DFT results

We ran r2SCAN+D3(BJ) on a silicon dopant on a gallium site (Si_Ga) (site 1 of 6) in InGa3Te4 (P3m1) (16.7% Si doping) and found that its a-axis length is 4.150 Å, its unit cell dimension c is 33.91 Å, its mean dopant-site bond length (CN = 4) is 2.567 Å and its volumetric strain based on volume per atom is -0.188 %.
We ran DFT (PBEsol) on Co3Pt2Cu3Al8 (Pmm2) and found that its a-axis length is 2.909 Å, its lattice parameter b is 5.911 Å, its unit cell dimension c is 11.77 Å, its volumetric mass density is 7.989 g/cm3, its average nearest-neighbor distance is 2.507 Å and its mean separation ⟨d⟩ between platinum and its 14 closest neighbors is 2.778 Å.
Experimentally, CdO (rock-salt, Fm-3m) has a density of 8.2 g/cm³. When CdO (F-43m) is calculated with DFT (PBE), the a-axis length is 5.127 Å, the volumetric mass density is 6.330 g/cm3, the average nearest-neighbor distance is 2.220 Å and the min. internuclear distance is 2.220 Å.
We ran DFT (PBE) on a palladium dopant on a titanium site (Pd_Ti) (6-fold site) in HfTiO4 (Cm) (1 in every 8 substituted) and found that its a-axis length is 12.88 Å, its lattice parameter b is 3.912 Å, its unit cell dimension c is 6.808 Å, its mean dopant-site bond length (CN = 6) is 2.052 Å and its volumetric strain based on volume per atom is 0.487 %.
As measured, CsI (Pm-3m) has a = 4.58 Å (CsCl type, X-ray diffraction) and a density of 4.525 g/cm³ (CsCl structure). When CsCl-type CsI is calculated with DFT (PBE), the a-axis length is 4.670 Å, the volumetric mass density is 4.236 g/cm3, the average nearest-neighbor distance is 4.044 Å and the min. internuclear distance is 4.044 Å.
Measurements on FeTe (P4/nmm) find a = 3.82, c = 6.28 Å (tetragonal PbO-type, 300 K, powder XRD). When tetragonal FeTe is calculated with r2SCAN+rVV10, the a-axis length is 3.597 Å and the unit cell dimension c is 6.881 Å.
In the lab, MgCuAl2 (Cmcm) shows a = 4.012, b = 9.265, c = 7.124 Å (diffraction, on the paper's own axes). We ran r2SCAN meta-GGA on MgCuAl2 (Cmcm) and found that its a-axis length is 3.995 Å, its lattice parameter b is 9.231 Å and its unit cell dimension c is 7.036 Å.
Experiment gives LiAlO2 (R-3m) a = 2.799, c = 14.18 Å. We ran DFT (PBE) on α-LiAlO2 and found that its a-axis length is 2.825 Å and its unit cell dimension c is 14.34 Å.
When a gallium dopant on a silicon site (Ga_Si) in willemite-II Si3N4 (I-43d) (1 in every 12 substituted) is calculated with DFT (PBEsol), the a-axis length is 6.501 Å, the mean dopant-site bond length (CN = 4) is 1.900 Å and the volumetric strain based on volume per atom is 2.082 %.
We ran r2SCAN meta-GGA on a nitrogen dopant on a sulfur site (N_S) in NaLuS2 (R-3m) (1 in every 14 substituted) and found that its a-axis length is 3.846 Å, its unit cell dimension c is 19.79 Å, its mean dopant-site bond length (CN = 6) is 2.687 Å and its volumetric strain based on volume per atom is -2.148 %.
We ran r2SCAN meta-GGA on a titanium dopant on a scandium site (Ti_Sc) in CsCl-type ScAl (1 in every 16 substituted) and found that its a-axis length is 3.359 Å, its mean dopant-site bond length (CN = 8) is 2.851 Å and its volumetric strain based on volume per atom is -1.123 %.
We ran DFT (PBEsol) on MnCoSn2 (Fm-3m) (remark: not the ground state) and found that its a-axis length is 6.310 Å.